First-principles data

Task: estimate the PBE result for ordered ZnSe0.25Te0.75 (space group R3m).
Answer: volume 28.3 Å³ per atom

Task: estimate the SevenNet-0 (machine-learned potential) result for GeSi2N4 (space group Imma) (+1.6% biaxial strain in the (001) plane).
Answer: volume 9.2 Å³ per atom

Q: What does PBEsol give for HfZr2N3 (space group Cmcm) (biaxial ε_∥ = -1%, (001) plane)?
A: The volume is 11.5 Å³ per atom.

Task: estimate the r2SCAN+rVV10 result for cupric fluoride (CuF2) (space group Pbca) (-0.5% uniaxial deformation along [100]).
Answer: volume 10.7 Å³ per atom
Experiment gives unstrained CuF2 (P21/c) a volume of 11.45 Å³/atom (diffraction).

Q: What does Stillinger-Weber (force field) give for Cd2ZnTe3 (space group P3m1)?
A: The volume is 31.9 Å³ per atom.

Task: estimate the LDA result for In2GaN3 (space group P-3m1) (biaxial ε_∥ = +0.75%, (10-10) plane).
Answer: volume 11.3 Å³ per atom

Q: What does MACE-MPA-0 (machine-learned potential) give for ordered In0.5Ga0.25Al0.25O (space group P312)?
A: The volume is 12.9 Å³ per atom.

Task: estimate the PBE+U result for Ni3Ga2VO8 (space group R-3m).
Answer: volume 10.5 Å³ per atom

Task: estimate the optB88-vdW result for ordered InTe0.5Se0.5 (space group R3m).
Answer: volume 33.6 Å³ per atom

Q: What does PBEsol give for La2ScV (space group Pmm2) (remark: doubtful)?
A: The volume is 26.4 Å³ per atom.

Task: estimate the PET-OMat-S (machine-learned potential) result for GeC3Si6 (space group Cm) (biaxial ε_∥ = +1%, (001) plane).
Answer: volume 14.6 Å³ per atom

Q: What does CHGNet 0.3.0 (machine-learned potential) give for Co4InTl (space group P-6m2) (external pressure of 4 GPa)?
A: The volume is 14.3 Å³ per atom.

Q: What does GFN1-xTB (tight binding) give for Cu3AgCl4 (space group P-43m)?
A: The volume is 22.3 Å³ per atom.

Q: What does PBE give for SnOS (space group P4/nmm)?
A: The volume is 16.9 Å³ per atom.

Q: What does PBE give for WNb2C3 (space group P-3m1) (external pressure of 7.5 GPa)?
A: The volume is 10.7 Å³ per atom.

Task: estimate the PBEsol result for Ni3In2PBr (space group R3m) (biaxial ε_∥ = +1%, (0001) plane).
Answer: volume 16.5 Å³ per atom

Task: estimate the PBEsol result for GaAl2As3 (space group Imm2).
Answer: volume 23.0 Å³ per atom

Task: estimate the PBE result for 3R-CaSi2 (space group R-3m) (-2.4% biaxial strain in the (0001) plane).
Answer: volume 21.6 Å³ per atom
In the lab, unstrained CaSi2 (P-3m1) shows a volume of 22.25 Å³/atom (diffraction).

Q: What does PBE give for CdZn2S3 (space group Imm2) (biaxial ε_∥ = +0.5%, (100) plane)?
A: The volume is 22.1 Å³ per atom.

Task: estimate the PBE result for NaInClI (space group P4/mmm).
Answer: volume 36.0 Å³ per atom

Task: estimate the PBEsol result for W2MoN3 (space group P-6m2) (biaxial ε_∥ = -2%, (0001) plane).
Answer: volume 9.8 Å³ per atom

Q: What does PBE give for ordered Na0.5Li1.5CO3 (space group C2/m) (external pressure of 4 GPa)?
A: The volume is 9.7 Å³ per atom.

Q: What does PBE+D3(BJ) give for MoPBr (space group P-6m2) (external pressure of 1.5 GPa)?
A: The volume is 17.5 Å³ per atom.

Q: What does PBE+D4 give for ordered Cs0.25K0.75 (space group Fm-3m)?
A: The volume is 83.8 Å³ per atom.

Task: estimate the WC result for TiNbRu4Al2 (space group P4/mmm) (biaxial ε_∥ = +2%, (001) plane).
Answer: volume 14.4 Å³ per atom

Q: What does PBEsol give for Sr2GeMnO6 (space group P-3m1) (external pressure of 4.5 GPa) (remark: not the ground state)?
A: The volume is 11.8 Å³ per atom.

Task: estimate the PBE result for RbSn2AsBr2 (space group P-6m2).
Answer: volume 33.3 Å³ per atom

Q: What does PBE give for ordered Cd0.75Hg0.25S0.75Se0.25 (space group P3m1)?
A: The volume is 27.3 Å³ per atom.

Task: estimate the Stillinger-Weber (force field) result for ordered Hg0.4Zn0.6Se0.2Te0.8 (space group Imm2).
Answer: volume 29.2 Å³ per atom

Task: estimate the PET-MAD-S 1.6 (machine-learned potential) result for Li2AgAlN2 (space group Pmn21).
Answer: volume 10.5 Å³ per atom

Task: estimate the PET-OMat-S+D3(BJ) (machine-learned potential) result for ordered Mg0.5Zn0.5O (space group P3m1) (+2% uniaxial deformation along [0001]).
Answer: volume 12.1 Å³ per atom

Task: estimate the PBEsol result for TaSbO5 (space group I4mm).
Answer: volume 18.6 Å³ per atom